Calculated properties

BiSb3Se6 in R3m | PBE+D3(BJ) | average volume per atom 26.7 Å3/atom
trigonal Au3PdSn4 in P-3m1 | rSCAN | density of states within about 0.2 eV of the Fermi energy 0.304 states/eV per atom
trigonal NiPt in P-3m1 | DFT-PBEsol | density of states within about 0.2 eV of the Fermi energy 1.889 states/eV per atom | mean carrier speed at the Fermi energy 2.352 10⁵ m/s | spin polarisation near the Fermi level -71.76 % | highest spin magnetic moment among all atomic sites 0.796 μB | unscreened plasma energy averaged over polarisation directions 6.424 eV | unscreened plasma energy in the basal plane 6.733 eV [experimental value: Ni0.5Pt0.5 (alloy, Fm-3m): ordered moment = 0.28 μB (for Ni, magnetic diffuse neutron scattering)]
tetragonal RuIn3 in P4_2/mnm, +2.4% biaxial strain in the (001) plane | DFT-r2SCAN | strain energy per atom 11.22 meV per atom | average in-plane stress (σxx + σyy)/2 (tensile > 0) 3.260 GPa
monoclinic Mg4SnZnO6 in P2/m, at 4 GPa | DFT-PBEsol | longest O–neighbour distance in the first coordination sphere 2.383 Å | (V − V0)/V0 -2.635 %
orthorhombic BaZrGe2 in Pmn2_1, +1% uniaxial strain along [010] | DFT-PBEsol | average volume per atom 24.2 Å3/atom
orthorhombic V2NbMoO8 in Cmmm, +1.6% uniaxial strain along [001] | DFT-PBEsol | magnetization M 0.31 μB/atom
eta-AuSn4 in Ccce, +0.5% biaxial strain in the (001) plane | DFT-PBEsol | density of states within about 0.2 eV of the Fermi energy 0.442 states/eV per atom | strain energy per atom 0.332 meV per atom | average in-plane stress (σxx + σyy)/2 (tensile > 0) 0.497 GPa
6H-SiC in P63mc, +0.8% biaxial strain in the (0001) plane | DFT-HSE06 | calculated lowest direct bandgap 4.166 eV [experimental value: unstrained SiC (cubic, F-43m): smallest direct gap = 6.0 eV (300 K)]
cubic MnPd2Ge in Fm-3m, on the lattice of MnCo2Ge | DFT-PBEsol (remark: without LO-TO splitting) | maximum zone-center phonon frequency (no LO-TO splitting) 323 1/cm
rock-salt titanium mononitride, +1.5% biaxial strain in the (001) plane, other dimensions held | DFT-PBEsol | lowest ω_opt(Γ) (< 0 if imaginary) 486.8 1/cm
trigonal Ga2PAs in P3m1, P3m1 order with 17% unlike pairs | DFT-r2SCAN | cell parameter a 3.930 Å | cell parameter along the c axis 19.25 Å | ρ 4.747 g/cm^3 | mean NN distance 2.390 Å
galena (lead sulphide) | DFT-PBEsol | bulk modulus 60 GPa [experimental value: bulk modulus = 52.9 GPa]
Ga4TeSSe2, two-dimensional (2D) nanosheet | DFT-PBEsol | calculated energy band gap 1.43 eV
rhombohedral Pd4GeSi3 in R3 | DFT (LDA) | density of states within about 0.2 eV of the Fermi energy 0.281 states/eV per atom
tetragonal Ba2TiPbO6 in P4/mmm, at 10 GPa | revPBE | average volume per atom 14.2 Å3/atom
tetragonal CaVS3 in P4mm | SevenNet-0 (machine-learned potential) (remark: doubtful: it relaxed to a cell whose proportions differ from the given one's by over 8%; without LO-TO splitting) | maximum zone-center phonon frequency (no LO-TO splitting) 467 1/cm
tetragonal CsAgMgSe2 in P-4m2 | DFT (LDA) | lowest ω_opt(Γ) (< 0 if imaginary) -64.07 1/cm
tetragonal Pd3Ni4Ge4Si in I4mm, +1% biaxial strain in the (001) plane | WC | density of states within about 0.4 eV of the Fermi energy 0.437 states/eV per atom | strain energy per atom 1.692 meV per atom | average in-plane stress (σxx + σyy)/2 (tensile > 0) 2.004 GPa
orthorhombic TaTi3Si4 in Pmmm, -1% uniaxial strain along [001] | DFT-PBEsol | cell parameter a 3.568 Å | unit cell dimension b 4.352 Å | cell parameter along the c axis 7.465 Å | ρ 6.258 g/cm^3 | mean NN distance 2.574 Å | shortest center-to-vertex distance in the Si coordination polyhedron 2.555 Å
orthorhombic Ti2TaVS8 in Cmm2, +0.5% biaxial strain in the (100) plane | DFT-PBEsol | average volume per atom 18.8 Å3/atom
tetragonal LaZnPO in P4/nmm, +0.5% biaxial strain in the (100) plane | DFT-PBE | directionally averaged hole effective mass (harmonic mean) 0.418 m0 | strain energy per atom 0.380 meV per atom | average in-plane stress (σxx + σyy)/2 (tensile > 0) 0.762 GPa
tetragonal BaSrTi2O6 (BST50) in P4/mmm, +1% uniaxial strain along [001] | DFT-PBEsol (remark: doubtful) | directionally averaged hole effective mass (harmonic mean) 1.141 m0
cubic Fe4C in Pm-3m, no spin | DFT (LDA) (remark: doubtful) | density of states within about 0.4 eV of the Fermi energy 1.863 states/eV per atom | energy difference E − E(FM start) 151.5 meV per Fe atom
hexagonal SnC (tin carbide) in P6_3mc | LAK | electron effective mass 0.12 m0
tetragonal CaLaSn6 in P4/mmm | DFT-PBE | density of states within about 0.2 eV of the Fermi energy 0.465 states/eV per atom
Si2GeSn in P3m1, +1.5% biaxial strain in the (0001) plane | DFT-PBE | lowest ω_opt(Γ) (< 0 if imaginary) 59.32 1/cm
monoclinic Li2Nb4O11 in C2/m, at 6 GPa | PBE+D3(BJ) | longest Nb–neighbour distance in the first coordination sphere 2.087 Å | (V − V0)/V0 -8.761 %
PdNiSi in P-62m | DFT-PBEsol | cell parameter a 6.093 Å | cell parameter along the c axis 3.445 Å | ρ 8.689 g/cm^3 | mean NN distance 2.355 Å
Ga2TeSe, sheet, +3% uniaxial strain along a shortest lattice vector | PET-OMat-S+D3(BJ) (machine-learned potential) | strain energy per atom 5.440 meV per atom | in-plane uniaxial stress (+ tensile, − compressive) 1.679 N/m
α-NiS in P63/mmc, +2% uniaxial strain along [1-100], other dimensions held | DFT-PBEsol | calculated energy band gap 0.00 eV [experimental value: unstrained NiS (hexagonal NiAs-type, low-temperature phase, P63/mmc): band gap = 0.15 eV (single crystal, optical reflectivity)]
rhombohedral Ru4GeSi3 in R3, +3% uniaxial strain along [0001] | DFT-PBE (remark: doubtful: the gap is so narrow that the bands may be crossed or inverted) | calculated lowest direct bandgap 0.204 eV